First-principles data

## CaZn(SCN)4 [P-1]
DD-r²SCANH with spin-orbit coupling results
DD-r²SCANH direct–fundamental gap difference Eg,dir − Eg: 0.06 eV

## Ca₁₂Al₁₄O₃₃ (calcium aluminum oxide) [P1, No. 1]
r²SCAN results
enthalpy of formation: -3.30 eV atom⁻¹
observed: Ca12Al14O33 (I-43d): formation enthalpy = -4617 kcal/mol, or -3.393 eV/atom (298 K)

## Ca₂PI [R-3m, No. 166]
r²SCAN+rVV10 results
calculated EP at the smallest direct gap: 0.93 eV

## LaAgSeCl2 [Cmcm]
r²SCAN+D4 results
mean atomic volume: 26.1 Å3/atom

## CaNbO₄H [Cm, No. 8]
r²SCAN results
volumetric mass density: 3.69 g/cm3
decomposition energy ΔEd (compound minus competing phases): 38 meV/atom
cohesion energy: 5.87 eV atom⁻¹

## Cr2O3 [Ia-3]
r²SCAN+U results
effective mass of electrons: 2.17 m_0

## Nb₂O₅ (niobium oxide) [C2, No. 5], no spin
r²SCAN results
calculated Eg (direct): 1.59 eV
observed: Nb2O5 (orthorhombic, Pbam): band gap = 3.5 eV

## intermetallic TiNb₃ [Cmcm, No. 63]
r²SCAN results
mean atomic volume: 17.8 Å3/atom

## Sc2ReTc3 [P63/mmc]
r²SCAN results
enthalpy of formation: -0.33 eV atom⁻¹

## intermetallic LiYSn [P6₃mc, No. 186]
r²SCAN+rVV10 results
enthalpy of formation: -0.78 eV atom⁻¹

## PtSr₂SiC₆ [P-6m2, No. 187], wavelength: 800, thickness: 10
GGA-PBEsol results
CIELAB chroma: 32
solar absorptivity of a planar surface: 44 %
T_vis (daylight, 10 nm thick film): 66 %
width of the photon-energy interval showing hyperbolic behaviour: 0.89 eV
polarization-dependent reflectance difference (800 nm): 40 points

## Cs3AuO [P63/mmc]
r²SCAN, of the electrons alone, at long wavelengths results
RI: 2.060
birefringence δ: 0.120

## KBiTi₂O₆ (potassium bismuth titanium oxide) [Pmc2₁, No. 26]
GGA-PBEsol results
enthalpy of formation: -2.52 eV atom⁻¹

## intermetallic LaYAg₂ [P4/mmm, No. 123]
r²SCAN results
remark: the magnetic order is undecided
max. atomic moment: 0.07 μB
magnetization: 0.01 T
magnitude of the spin polarization at the Fermi level: 10 %
ferromagnetic stabilization energy relative to the lowest competing magnetic order: 1 meV per magnetic atom

## YRu₃Si₂ (yttrium ruthenium silicide) [P6/mmm, No. 191]
GGA-PBEsol results
enthalpy of formation: -0.68 eV atom⁻¹

## KRh₂P₂ (potassium rhodium phosphide) [I4/mmm, No. 139]
r²SCAN+rVV10 results
volumetric mass density: 5.21 g/cm3
decomposition energy ΔEd (compound minus competing phases): -89 meV/atom
cohesion energy: 4.76 eV atom⁻¹
DOS at EF: 0.26 per eV per atom

## intermetallic Ba₂Au [Pnma, No. 62]
r²SCAN results
enthalpy of formation: -0.52 eV atom⁻¹

## zeta′-SnAu₅
GGA-PBE results
mean atomic volume: 18.9 Å3/atom
observed: volume = 17.88 Å³/atom (diffraction)

## intermetallic BaCa₂Bi₂ [Pnma, No. 62]
r²SCAN+rVV10 results
volumetric mass density: 5.58 g/cm3
cohesion energy: 3.37 eV atom⁻¹

## K₂ZrP₂O₈ [P-3, No. 147]
r²SCAN results
high-frequency dielectric constant ε∞: 2.55
lowest optic-mode frequency ω_opt,min: 92 cm⁻¹
highest Γ-point phonon frequency including LO–TO splitting: 1194 cm⁻¹
maximum principal refractive index n_max: 1.61
maximum principal value of the zirconium Born effective charge tensor: 5.72 e

## YBiO2Se [I4mm]
HSE results
calculated Eg (direct): 2.63 eV

## GaSe (gallium selenide) [C2/m, No. 12]
an independent-particle absorption spectrum (r²SCAN+rVV10, shifted to HSE06's gap) results
birefringence Δn at 589 nm: 0.123
n at 589 nm: 2.94
calculated optical absorption edge minus bandgap: 0.18 eV
observed: GaSe (phase not stated): size of the birefringence = 0.373 (single crystal, negative (ne < no)), refractive index = 3 (at 514 nm)

## Li₂ScAgB₄ (lithium scandium silver boride) [P-6m2, No. 187]
r²SCAN+rVV10 results
enthalpy of formation: -0.41 eV atom⁻¹

## CsRbO₂C₂N₂ [Pma2, No. 28]
r²SCAN results
volumetric mass density: 3.17 g/cm3
cohesion energy: 5.07 eV atom⁻¹